First-principles data

PBEsol predicts that the (100) face of Pd1 Si2 Ti1 (space group Pmn21) (7.8 Å film) has a density of states within about 0.2 eV of the Fermi energy of 0.488 states/eV per atom. AM05 predicts that S4 Se2 Te1 Zn7 (space group R3m) has a calculated largest gap near EF of 0.424 eV and a calculated E_LUMO − E_HOMO of 0.424 eV. PBE gives the (001) face of alpha-SrSi2 (9.7 Å film) a calculated E_gap of 0.00 eV. As measured, bulk SrSi2 (P4332) has a band gap of 0.04 eV (polycrystal, electrical transport). rVV10 gives B2 YIn a cell volume per atom of 26.8 Å³/atom. In the lab, YIn (Pm-3m) shows a volume of 27.65 Å³/atom (diffraction). vdW-DF-cx predicts that Zn(Ga) (site 1 of 2) in Al3 As6 Ga2 In1 (space group Pm) (1 in 4) (remark: doubtful: it includes the strain energy of another functional's geometry) has an energy of substitution of 0.95 eV. r2SCAN+SOC predicts that neutral Ge(i) in ordered GeS0.5Te0.5 (space group Pm) (32-atom cell, from the pure elements) (remark: doubtful: it includes the strain energy of another functional's geometry) has a defect formation enthalpy ΔHf of 1.37 eV. PBEsol predicts that the (010) surface of Ti5VC6 (space group C2/m) (4.5 Å film) has a density of states within about 0.2 eV of the Fermi energy of 0.499 states/eV per atom. PBEsol gives Si(Ga) (site 2 of 2) in ordered Ga0.4Al0.6As (space group Cm) (1 in 6) a calculated largest gap near EF of 0.564 eV and a calculated E_LUMO − E_HOMO of 0.000 eV. PBEsol gives Se(P) in Nb1 P1 (space group I41md) (1 in 18) an energy of substitution of 0.48 eV. MACE-MPA-0 (machine-learned potential) predicts that the (11-20) surface of RuIrCo (space group P3m1) (6.6 Å film) has a surface energy per unit area of 2.57 J m⁻². PBEsol predicts that Ge3Sn2SiN8 (space group Pm) has a mean nearest-neighbour (NN) distance of silicon for a coordination number of 4 of 1.794 Å and a mean nearest-neighbour (NN) distance of tin for a coordination number of 4 of 2.009 Å. HSE06@PBE predicts that Mo1 S3 Se1 W1 (space group P3m1) has a calculated largest gap near EF of 1.226 eV and a calculated E_LUMO − E_HOMO of 1.226 eV. PBEsol gives the (11-20) face of B2 N1 P1 (space group R3m) (8.7 Å film) a CBM depth below vacuum of 4.71 eV. LDA predicts that a two-dimensional structure of ordered WS1.5Te0.5 (space group Pmn21) (1 layer) (remark: doubtful) has an ionisation energy of 6.05 eV. PBEsol predicts that ordered Al0.75Ga0.25N (space group P-43m) has a cell volume per atom of 10.7 Å³/atom. LDA gives the (010) face of As1 In3 P2 (space group Imm2) (6.3 Å film) a calculated smallest direct gap of 0.872 eV.